Crystal & Space group & System & Method & Remark & Result & observed \\
\hline
CoNiB & #69 & - & PBE & - & density of states within about 0.2 eV of the Fermi level 0.804 states/eV per atom; spin polarisation near the Fermi level -19.87 %; largest spin moment on one atom 0.655 μB & - \\
SrMg₂Bi₂ & #164 & uniaxial strain ∥ [112̄0]: +1.2% & LDA & - & energy relative to the unstrained cell 0.851 meV/atom; uniaxial stress, positive in tension 0.744 GPa & - \\
anatase titania & #141 & uniaxial strain ∥ [001]: -1.5% & PBE & - & energy relative to the unstrained cell 0.979 meV/atom; uniaxial stress, positive in tension -1.628 GPa & - \\
InGaN₂ & #31 & uniaxial strain ∥ [010]: -1% & GFN1-xTB (tight binding) & - & volume 14.8 Å³ per atom & - \\
MgBrI & #156 & uniaxial strain ∥ [112̄0]: -0.8% & PBE+D3(BJ) & without LO-TO splitting & top optical phonon 281 cm⁻¹ & - \\
ScGe₂SbTe₅ & #156 & - & rev-vdW-DF2 & doubtful & mean electron mass 0.26 electron masses & - \\
In₄P₂AsSb & #25 & - & SevenNet-l3i5 (machine-learned potential) & - & volume 29.6 Å³ per atom & - \\
Ta₄GeC₃ & #215 & uniaxial strain ∥ [001]: +1.5% & vdW-DF & - & density of states within about 0.2 eV of the Fermi level 0.369 states/eV per atom; energy relative to the unstrained cell 1.734 meV/atom; uniaxial stress, positive in tension 2.157 GPa & - \\
cubic zinc telluride & - & - & HSE06@PBE & - & calculated smallest direct gap 1.920 eV & band gap 2.26 eV (298 K) \\
delta-molybdenum mononitride & #186 & biaxial ε_∥ = +1.2%, (0001) plane & PET-MAD-S 1.6 (machine-learned potential) & - & volume 10.2 Å³ per atom & unstrained MoN (P63mc): volume 10.01 Å³/atom (diffraction) \\
Pb₇S₄Se₃ & #166 & - & PBE & - & volume 28.3 Å³ per atom & - \\
Mg₂TiGeS₆ & #146 & - & MACE-MPA-0 (machine-learned potential) & - & volume 19.5 Å³ per atom & - \\
MoCrGe₂S₂ & #10 & - & LDA & not the ground state & net moment 0.13 μB per atom & - \\
Fe4RhCo3 & P4/mmm & - & MACE-MPA-0 (machine-learned potential) & - & volume 12.2 Å³ per atom & - \\
MgCdZnTe₃ & #156 & biaxial ε_∥ = +1%, (0001) plane & PBE & - & lowest optical phonon at the zone centre (negative if imaginary) 29.34 cm⁻¹ & - \\
Pb2ZrTiO6 & P4mm & - & PBE & without LO-TO splitting & top optical phonon 741 cm⁻¹ & - \\
VPt2Se4Te2 & C2/m & - & PBEsol & - & volume 21.8 Å³ per atom & - \\
AuSn4 & Ccce & on the lattice of NiSn4 & PBEsol & doubtful & density of states within about 0.2 eV of the Fermi level 0.388 states/eV per atom & - \\
omega-zirconium & - & - & PBEsol & without LO-TO splitting & top optical phonon 149 cm⁻¹ & - \\
Ti₂P₄Te & #187 & - & PET-OMAD-S (machine-learned potential) & - & bulk modulus 73 GPa & - \\
cubic calcium ruthenium trioxide & #221 & - & PBE & not the ground state & density of states within about 0.2 eV of the Fermi level 0.498 states/eV per atom; spin polarisation near the Fermi level 2.69 % & - \\
MgZn₅O₆ & #8 & biaxial ε_∥ = +1.6%, (001) plane & HSE06@PBE & - & calculated band gap 2.72 eV & - \\
Cd4HgTe5 & Imm2 & +1% uniaxial strain along [100] & SevenNet-l3i5 (machine-learned potential) & - & energy relative to the unstrained cell 0.371 meV/atom; uniaxial stress, positive in tension 0.325 GPa & - \\
face-centered cubic platinum & - & - & PBE & - & volume 15.6 Å³ per atom & volume 15.09 Å³/atom (diffraction) \\